First-principles data

| Crystal | Space group | Case | Functional | Remark | Result | experiment |
|---|---|---|---|---|---|---|
| Pb3SnHg2Te6 | Cmmm | - | MACE-MPA-0 (machine-learned potential) | - | volume 33.2 A^3/atom | - |
| Co3Rh2PtNi2 | Cm | - | DFT-HSE06 | doubtful: it includes the strain energy of another functional's geometry | formation energy per atom -0.21 eV/atom | - |
| In3VO7 | R3m | -2% biaxial strain in the (0001) plane | PET-MAD-S 1.6+D3(BJ) (machine-learned potential) | - | strain energy per atom 2.310 meV per atom; mean in-plane stress σ_∥ (positive = tensile) -1.205 GPa | - |
| ZrNbCrC | P-6m2 | - | BEEF-vdW | - | volume 14.7 A^3/atom | - |
| Ta2Nb2SiC2 | R3m | (0001) biaxial strain, ε = +2.4% | DFT-r2SCAN | - | N(E) within ~0.2 eV of E_F 0.485 states/eV per atom; mean in-plane stress σ_∥ (positive = tensile) 5.619 GPa | - |
| TaP | Cmcm | - | WC | - | optical reflectance for 589 nm light 52.54 %; real refractive index (589 nm) 3.485; imaginary part of the refractive index at 589 nm 3.042; real refractive index (193 nm) 2.228; imaginary part of the refractive index at 193 nm 2.518 | - |
| Mn3Pb | Pm-3m | - | DFT-r2SCAN | not the ground state | mass per unit volume 8.471 g/cm^3; mean NN distance 2.954 Å; length of lattice vector a 4.178 Å; mean Pb-site bond distance (CN = 12) 2.954 Å | - |
| CuAl2PSe2 | I-4m2 | - | DFT-r2SCAN | - | length of lattice vector a 3.894 Å; c 16.78 Å; mass per unit volume 4.000 g/cm^3; mean NN distance 2.388 Å | - |
| GdYO4 | Cm | - | MACE-MPA-0 (machine-learned potential) | - | formation energy per atom -3.09 eV/atom | - |
| Sr3Mg2Ag2Sb4 | P-3m1 | constrained to the Sr3Mg2Ag2As4 lattice | DFT-r2SCAN | - | B_0 88 GPa | - |
| MgSc2Se4 | P-42m | - | DFT-HSE06 | - | theoretical smallest valence-to-conduction band gap at the same k-point 3.261 eV | MgSc2Se4 (Fd-3m): optical gap 2.3 eV (a weak edge, below a stronger one near 2.8 eV, at 295 K, from a Tauc plot of absorption, on a powder) |
| SiO2 | I41/amd | - | DFT (LDA) | - | relative energy E_rel (reference: P41212 structure) 73.61 meV per atom | - |
| Ca4Pd3Zn | Pmm2 | - | SevenNet-0 (machine-learned potential) | - | B_0 43 GPa | - |
| Hf3Ta2C3N2 | I4/mmm | - | DFT-HSE06 | - | volume 11.5 A^3/atom | - |
| Cu7Ag | P-6m2 | (10-10) biaxial strain, ε = +1.5% | DFT-PBEsol | - | N(E) within ~0.2 eV of E_F 0.343 states/eV per atom; strain energy per atom 2.918 meV per atom; mean in-plane stress σ_∥ (positive = tensile) 2.579 GPa | - |
| La2PdCuGe2 | P-6m2 | constrained to the La2NiCuGe2 lattice | DFT-r2SCAN | doubtful: the average over energy may be far from the value at the Fermi level itself, and can even change the other way | N(E) within ~0.2 eV of E_F 0.346 states/eV per atom | - |
| CH7P7O4 | Pc | at a pressure of 3 GPa | HSEsol | doubtful | hole conductivity effective mass (directional harmonic mean) 1.128 mₑ | - |
| cubic GeTe | Fm-3m | at 8 GPa | DFT-r2SCAN | - | volume 23.6 A^3/atom | GeTe (Fm-3m) at ambient pressure: volume 26.81 Å³/atom (diffraction) |
| Fe3Al2B2 | Cmmm | - | SCAN+rVV10 | - | magnetization M 0.34 μ_B/atom | - |
| HgZn3Se2Te2 | R3m | - | Stillinger-Weber (force field) | without LO-TO splitting | top zone-centre optical mode 311 1/cm | - |
| BaCa3Ge4O12 | Pm | - | DFT-HSE06 | - | theoretical energy gap 3.02 eV | - |
| Sn5S6Te4 | P3m1 | ε_biax = +1.6% in the (0001) plane, all other strains zero | rev-vdW-DF2 | doubtful | strain energy per atom 4.003 meV per atom | - |
| Ti3IrCo2 | P-3m1 | - | OFR2 | doubtful: it includes the strain energy of another functional's geometry | formation energy per atom -0.62 eV/atom | - |
| Rh3Ni3Ru2Al8 | P4/mmm | (001) biaxial strain, ε = +0.5% | r²SCAN+SOC | - | theoretical energy gap 0.00 eV | - |